Simulation summary

Calculations on TiNF (Fddd) with the learned potential PET-MAD, at its own relaxed structure and not DFT's yield a volume in a learned potential, at its own relaxed structure of 10.43 Å³ per atom, a formation energy in a learned potential, at its own relaxed structures of -2.442 eV per atom and an energy above rivals in a learned potential, at its own relaxed structures of 76 meV per atom.

With the learned potential PET-MAD, at its own relaxed structure and not DFT's, we obtain for orthorhombic ZrCu2As2 (Cmcm) a volume in a learned potential, at its own relaxed structure of 15.75 Å³ per atom, a formation energy in a learned potential, at its own relaxed structures of -0.555 eV per atom and an energy above rivals in a learned potential, at its own relaxed structures of 34 meV per atom.

With the learned potential PET-MAD, at its own relaxed structure and not DFT's, we obtain for tetragonal AcPd2Cd2 (I4/mmm) a volume in a learned potential, at its own relaxed structure of 22.82 Å³ per atom, a formation energy in a learned potential, at its own relaxed structures of -0.607 eV per atom and an energy above rivals in a learned potential, at its own relaxed structures of 1 meV per atom.

Calculations on tetragonal Zr3Cu10Sb2 (P4/mmm) with the learned potential PET-MAD, at its own relaxed structure and not DFT's yield a volume in a learned potential, at its own relaxed structure of 15.44 Å³ per atom, a formation energy in a learned potential, at its own relaxed structures of -0.148 eV per atom and an energy above rivals in a learned potential, at its own relaxed structures of 143 meV per atom.

With the learned potential PET-MAD, at its own relaxed structure and not DFT's, we obtain for Ba2ThC6 (C2/c) a volume in a learned potential, at its own relaxed structure of 19.80 Å³ per atom, a formation energy in a learned potential, at its own relaxed structures of -0.202 eV per atom and an energy above rivals in a learned potential, at its own relaxed structures of 15 meV per atom.

When K3BiO4 (P-1) is measured, the volume is 18.71 Å³/atom (diffraction). Calculations on tetragonal K3BiO4 (I-42m) with the learned potential PET-MAD, at its own relaxed structure and not DFT's yield a volume in a learned potential, at its own relaxed structure of 22.99 Å³ per atom, a formation energy in a learned potential, at its own relaxed structures of -1.368 eV per atom and an energy above rivals in a learned potential, at its own relaxed structures of 79 meV per atom.

With the learned potential PET-MAD, at its own relaxed structure and not DFT's, we obtain for monoclinic Tl2BiCu3Se4 (P21/m) a volume in a learned potential, at its own relaxed structure of 23.83 Å³ per atom, a formation energy in a learned potential, at its own relaxed structures of -0.335 eV per atom and an energy above rivals in a learned potential, at its own relaxed structures of 33 meV per atom.

Calculations on monoclinic KLi5O3 (P2/m) with the learned potential PET-MAD, at its own relaxed structure and not DFT's yield a volume in a learned potential, at its own relaxed structure of 10.04 Å³ per atom, a formation energy in a learned potential, at its own relaxed structures of -1.791 eV per atom and an energy above rivals in a learned potential, at its own relaxed structures of 71 meV per atom.